First-principles data

Compound, Symmetry, System, Theory, Atomic volume [Å3/atom], measured
SiGe, "R-3m, no. 166", -, PBEsol, 21, -
BiSbO4, I41/a, -, PBE, 14, "BiSbO4 (C2/c): volume = 12.86 Å³/atom (293 K, diffraction)"
FeCoPd2, "Fm-3m, no. 225", -, PBEsol, 13, -
Ge6Sn2Se7Te, "Pm, no. 6", -, r²SCAN, 25, -
TiF2Br2, "Cmmm, no. 65", +1.6% biaxial strain parallel to (010), optB88-vdW, 25, -
ZrPd4Te5Se5, "P3m1, no. 156", -, rev-vdW-DF2, 23, -
TeMoO6, "Pmm2, no. 25", 3 GPa, PET-OMat-S (machine-learned potential), 14, -
GdTl3, "Pm-3m, no. 221", -, PET-OMat-S (machine-learned potential), 28, volume = 25.79 Å³/atom (diffraction)
CoNiAl2, "P4/mmm, no. 123", +1.2% biaxial strain parallel to (100), LDA, 11, -
Mg2V3O8, "P31c, no. 159", -, PBE+U, 11, -
Ba2ZrTaO6, "P4/mmm, no. 123", -, PBE, 15, -
Pb4IBr7, "Cm, no. 8", -, PET-OMAD-S (machine-learned potential), 37, -
RhPtCu6, "P-6m2, no. 187", -, PBE, 13, -
BaMgSeTe, "R3m, no. 160", -, r²SCAN, 31, -
SbGa3N2AsP, "Cm, no. 8", -, MACE-MPA-0 (machine-learned potential), 18, -
SbTe4, P4/mcc, -1.5% biaxial strain in the (001) plane, PET-OMat-S (machine-learned potential), 33, -
2H-WSSe, P63mc, -, GFN1-xTB (tight binding), 18, -
PbLaNi2S6, "Fm-3m, no. 225", -, PBEsol, 18, -
Zr3NbC4, "Pm-3m, no. 221", -, PBEsol, 12, -
Ba2TiTe4, "I4/mmm, no. 139", -, PBEsol, 34, -
Fe7Co, "P2/m, no. 10", -0.8% biaxial strain parallel to (100), MACE-MPA-0 (machine-learned potential), 12, -
ScNbSi2, "Pmn2_1, no. 31", -, PET-OMat-S (machine-learned potential), 17, -
L21 NbRu2Al, -, -, PBE, 15, volume = 14.43 Å³/atom (diffraction)
Ba3Sr3Pb2S2, "P-4m2, no. 115", -, revPBE, 41, -